Simulation summary

## ZrMnPt in P4/nmm, tetragonal
DFT-PBEsol results
remark: not the ground state
transverse speed of sound in a polycrystal: 2.197 km/s
elastic Debye temperature: 286.3 K

## 1T-silicon ditelluride, under uniaxial strain of -1% in the [112̄0] direction
rVV10 results
remark: without LO-TO splitting
top optical phonon: 266 cm-1

## NaO₂Cl in C2/c, monoclinic, under uniaxial strain of +0.5% in the [001] direction
AK13 results
mean electronic relative permittivity: 2.226
long-wavelength refractive index (mean over directions): 1.492

## Sc₃AgAl₃Ge₂ in P6̄2m, hexagonal
DFT-PBEsol results
remark: without LO-TO splitting
top optical phonon: 334 cm-1

## TiHfSb in I4mm, tetragonal, lattice fixed to that of TiNbSb
hybrid DFT (HSE06) results
theoretical band gap: 0.00 eV

## In₂CoNiSb₂ in R3m, rhombohedral, +1% (101̄0) biaxial strain
DFT (r2SCAN) results
volume: 19.8 Å³/atom

## Pt₃Se₄Te₂ in P3m1, trigonal, under 1 GPa pressure
rVV10 results
density of states within about 0.2 eV of the Fermi level: 0.349 states/eV per atom

## Ti₂PdAu₃ in P4mm, tetragonal, lattice fixed to that of Zr₂PdAu₃
DFT (r2SCAN) results
density of states within about 0.2 eV of the Fermi level: 0.606 states/eV per atom

## InRhF₆ in R3̄, rhombohedral
rev-vdW-DF2 results
theoretical band gap: 1.57 eV

## BaSrCdAs₂ in Cmc2₁, orthorhombic
DFT-PBEsol results
bulk modulus: 42 GPa

## Zn2HfSnO6 in P21/c
r2SCAN+D3(BJ) results
remark: doubtful
hole mass (harmonic mean over directions): 1.524 m_e

## PbHgS2 in Pmc21, on the lattice of CdHgS2
DFT (r2SCAN) results
remark: without LO-TO splitting
top optical phonon: 296 cm-1

## Pb₂HfSe₄ in I4/mmm, tetragonal
DFT (r2SCAN) results
volume: 29.0 Å³/atom

## InSiTe₃ in P3̄1m, trigonal, +2.4% (0001) biaxial strain
DFT (LDA) results
volume: 30.2 Å³/atom

## Mn₂AlPb in I4mm, tetragonal, lattice fixed to that of Mn₂AlGe
hybrid DFT (HSE06) results
theoretical band gap: 0.00 eV

## VIr₂Zn in P4/mmm, tetragonal, -2% (001) biaxial strain
AM05 results
volume: 13.3 Å³/atom

## BaSrAgBi in F4̄3m, cubic, +3% (111) biaxial strain
hybrid DFT (HSE06) results
theoretical smallest direct gap: 0.510 eV
energy relative to the unstrained cell: 10.57 meV/atom
mean in-plane stress, positive in tension: 1.534 GPa

## TaRhCu2 in I-4m2
DFT-PBEsol results
volume: 13.4 Å³/atom

## pyrochlore Lu2Ti2O7 in Fd-3m
rev-vdW-DF2 results
theoretical band gap: 2.61 eV

## Ru₃PtGeSi₃ in P4mm, tetragonal
DFT-PBEsol results
energy of formation: -0.48 eV/atom

## NbPdSi in I4mm
r2SCAN+SOC results
theoretical band gap: 0.00 eV

## BeGeN₂ in I4̄2d, tetragonal
LC-ωPBE+SOC results
theoretical band gap: 9.64 eV
experimental value: BeGeN2 (Pmc21): band gap = 4.9 eV (powder, diffuse reflectance)

## LiAg₂Ga₃O₆ in C2/m, monoclinic
SevenNet-l3i5 (machine-learned potential) results
elastic Debye temperature: 366.6 K

## Cr₆Al₂GaC₃ in C2/m, monoclinic
rev-vdW-DF2 results
remark: doubtful: it includes the strain energy of another functional's geometry
energy of mixing from Cr2AlC and Cr2GaC in the R-3m structure: 1.035 meV/atom